DFT results

MgHf2 [I4/mmm] by DFT-r2SCAN -> mass density 9.31 g/cm³, E_hull (compound itself excluded from the hull) 18 meV per atom, atomization energy per atom 4.80 eV atom⁻¹, total DOS at the Fermi energy 0.43 per eV per atom
ZnAlAsS [Pmn21] by r²SCAN+rVV10 -> mean atomic volume 21.0 Å^3/atom
Dy3Co3Cu [Cmcm], (001) surface by DFT-r2SCAN -> E_surf 1.47 J/m2
Ti4NiAg [P4/mmm] by DFT-r2SCAN (remark: the magnetic order is undecided) -> maximum local moment m_max 0.28 μ_B, magnetization 0.00 T, magnitude of the spin polarization at the Fermi level 0.00 %, energy by which FM order is favored over the best competing order -1 meV per magnetic atom
MnSn2Se4 [R-3m] by r²SCAN+rVV10 -> mass density 5.95 g/cm³, E_hull (compound itself excluded from the hull) 32 meV per atom, atomization energy per atom 3.59 eV atom⁻¹, total DOS at the Fermi energy 0.31 per eV per atom
Mg2CdO3 [Immm] by DFT-HSE06 -> mean atomic volume 10.7 Å^3/atom
Sc3Pt2In3 [Cmcm] by DFT-r2SCAN -> K_0 93 GPa
V [Im-3m], (110) surface by r²SCAN+rVV10 -> work function Φ 4.97 eV [experiment: V (Im-3m): work function 4.3 eV]
CeMgRu [C2/m], (100) surface, slab: large by RPBE -> RPBE-calculated adsorption energy E_ads for CO -1.18 eV
ordered Mg0.25Hg0.25Zn0.5Se [I-42m], (102) surface by DFT-r2SCAN -> E_surf 0.37 J/m2
LuGa2 [Cmmm], (010) surface by DFT-r2SCAN -> E_ad (intact H2O, r2SCAN) -0.92 eV
K6OI4 [R-3c] by DFT-r2SCAN -> theoretical electronic band gap 2.44 eV
PrNbO4 [C2/c] by DFT-HSE06 (remark: 4f levels left out) -> theoretical min. direct gap 5.36 eV
ordered Hf0.5Ti0.5C [R-3m], dilute solid solution of scandium by DFT-r2SCAN -> enthalpy of solution of Sc -1.13 eV, enthalpy of solution of Sc at saturation 0.06 eV, volume change per Sc solute atom -0.3 Å3
YInSe3 [R3m] by r²SCAN+rVV10 -> mass density 5.11 g/cm³, E_hull (compound itself excluded from the hull) 25 meV per atom, atomization energy per atom 4.42 eV atom⁻¹
Tm3ZnN [Pnma], neutral Va_N by DFT-r2SCAN (remark: 4f moments left out) -> change in total supercell magnetisation on introducing a vacancy 0.00 μ_B
Sr2Zn2I [R-3m] by r²SCAN+rVV10 -> mass density 4.70 g/cm³, atomization energy per atom 2.54 eV atom⁻¹
In2SiTe4 [I-4] by DFT-HSE06 -> hole Fermi surface complexity factor (HSE06) 3.1, smallest principal hole effective mass (HSE06) 0.72 mₑ, HSE06 hole effective mass along the heaviest direction 1.74 mₑ, minimum vertical separation between the two highest valence bands near the VBM (HSE06) 1.63 eV, assured HSE06 complexity factor for holes 3.1, assured DOS mass m_d* for holes from HSE06 1.91 mₑ
ThFeAl4 [Pmma] by DFT-r2SCAN -> mean atomic volume 17.7 Å^3/atom
Ag2HgSnTe3S [Cm], (010) surface by the study of adsorption in HSE06 (starting from r²SCAN's structures) -> HSE06 adsorption energy of CO -0.07 eV
La2AuP2O [C2/m] by DFT-r2SCAN -> mean atomic volume 21.2 Å^3/atom
CuCdAlTe3 [Cm], (010) surface by r²SCAN+rVV10 -> E_vac − E_VBM 5.08 eV
VSiO3 [C2/c], (110) surface by DFT-r2SCAN -> E_ad (intact H2, r2SCAN) -0.47 eV
Sr2GaSbO6 [C2/m], share: 12 by HSE06 with 12% exact exchange -> energy gap E_g from HSE06 with a mixing parameter of 12% 2.44 eV [experiment: Sr2GaSbO6 (B-site ordered tetragonal double perovskite, I4/m): band gap 3.83 eV (powder, 300 K, diffuse reflectance)]